crystal & space group & system & measured & method & remark & result \\
\hline
PdPt4La & P6/mmm & - & - & r2SCAN meta-GGA & - & electronic DOS in a window of about ±0.4 eV centered on the Fermi energy 0.638 states/eV per atom; shear modulus (VRH average) 74.31 GPa; E_VRH 196.5 GPa; single-crystal elastic constant C11 274.6 GPa; single-crystal elastic constant C12 139.5 GPa; single-crystal elastic constant C13 124.9 GPa \\
Zn4CuMg5 & P4/mmm & - & - & DFT (PBEsol) & - & electronic DOS in a window of about ±0.4 eV centered on the Fermi energy 0.293 states/eV per atom \\
monoclinic tungstic oxide & P2_1/c & - & formation enthalpy -2.184 eV/atom & DFT-LDA & doubtful: it includes the strain energy of another functional's geometry & E_f -2.62 eV per atom \\
Au4SrBa3 & Im-3m & neutral native Sr interstitial (Sr(i)), 32-atom supercell & - & r2SCAN meta-GGA & - & maximum change in position of a host atom 1.445 angstrom \\
Y3LaCa3Te8 & R-3m & Sc replacing Y (ScY), 1 of 6 replaced & - & optB88-vdW & - & electronic DOS in a window of about ±0.4 eV centered on the Fermi energy 0.359 states/eV per atom \\
Hf2ZrVN4 & R3m & Sc substituting for Hf (site 2 of 2), 1 in 8 & - & r2SCAN meta-GGA & doubtful: it includes the strain energy of another functional's geometry & substitutional energy -1.24 eV \\
RhTeCl & C2/m & 2D sheet, 3 monolayers & bulk RhTeCl (C2/m): band gap 0.7 eV (295 K, transmission EELS excitation onset) & r²SCAN+rVV10 & - & calculated band gap E_g 1.03 eV \\
ZnCdRb2F6 & Fm-3m & - & - & HSE06 hybrid DFT & - & calculated max. energy gap near E_F 5.601 eV; calculated gap between the highest occupied and lowest unoccupied levels 5.601 eV \\